At the r2SCAN level, Sr<sub>2</sub>Ca<sub>2</sub>Mg<sub>2</sub>As<sub>3</sub>P [Cm] shows a volume of 26.1 Å³/atom. According to HSE06, V<sub>5</sub>Cu [Cmmm] has a volume of 12.9 Å³/atom. At the PET-MAD-S 1.6 (machine-learned potential) level, Mo<sub>3</sub>N [R-3c] shows a volume of 13.2 Å³/atom. As measured, SbSeI (Pnma) has a volume of 31.15 Å³/atom (diffraction). At the rVV10 level, antimony selenoiodide [C2/m] shows a volume of 33.6 Å³/atom. According to SG4, Y<sub>3</sub>Pd<sub>2</sub>Ga [P4/mmm] has a volume of 21.3 Å³/atom. At the r²SCAN+D3(BJ) level, MgYPdGa [F-43m] shows a volume of 19.1 Å³/atom. According to MACE-MPA-0+D3(BJ) (machine-learned potential), ScInS<sub>2</sub> [R-3m] (-1.5% (0001) biaxial strain) has a volume of 21.3 Å³/atom. According to PBEsol, SnCd<sub>4</sub>Se<sub>5</sub> [I-4] (+1% (001) biaxial strain) has a volume of 29.9 Å³/atom. According to r2SCAN, TiNi2 [Cmcm] has a volume of 12.1 Å³/atom. At the r2SCAN level, BaCaZn<sub>2</sub>Ge<sub>2</sub> [Imm2] shows a volume of 24.9 Å³/atom. At the r2SCAN level, Al<sub>2</sub>B<sub>3</sub>N<sub>5</sub> [I-4m2] (at 2 GPa) shows a volume of 7.5 Å³/atom. In the lab, SiS2 (I-42d) shows a volume of 21.34 Å³/atom (diffraction). According to SevenNet-0+D3(BJ) (machine-learned potential), CdI2-type silicon disulfide [P-3m1] has a volume of 18.3 Å³/atom. According to PBEsol, InGa2P3 [I-4m2] (-1.5% biaxial strain in the (001) plane) has a volume of 21.4 Å³/atom. In experiments on TaSe2 (P63/mmc), the volume is 21.58 Å³/atom (diffraction). According to r²SCAN+D3(BJ), tantalum diselenide [R-3m] has a volume of 22.4 Å³/atom. At the HSE06 level, Ag2CdSnS4 [I-42m] shows a volume of 24.8 Å³/atom. At the PET-OMat-S (machine-learned potential) level, Ga<sub>7</sub>N<sub>3</sub>Sb<sub>4</sub> [R3] shows a volume of 20.2 Å³/atom. According to HSE06, Cd3SbBr2Cl [Pm] has a volume of 38.8 Å³/atom. At the r²SCAN+rVV10 level, ReFeB<sub>2</sub> [Amm2] shows a volume of 9.1 Å³/atom. According to HSE06, PdPtAgZn [I4/mmm] has a volume of 15.2 Å³/atom. According to HISS, In<sub>4</sub>PNSb<sub>2</sub> [Amm2] has a volume of 26.4 Å³/atom. At the r2SCAN level, YGa<sub>2</sub>AlN<sub>4</sub> [Pm] shows a volume of 12.7 Å³/atom. In experiments on YOF (R-3m), the volume is 13.10 Å³/atom (diffraction). At the optB88-vdW level, cubic yttrium oxyfluoride [F-43m] shows a volume of 13.2 Å³/atom. At the HSE06 level, TaTiRu<sub>10</sub> [Imm2] shows a volume of 13.8 Å³/atom. According to PET-MAD-S 1.6 (machine-learned potential), Ag<sub>2</sub>CdGeO<sub>4</sub> [I-4] has a volume of 15.0 Å³/atom.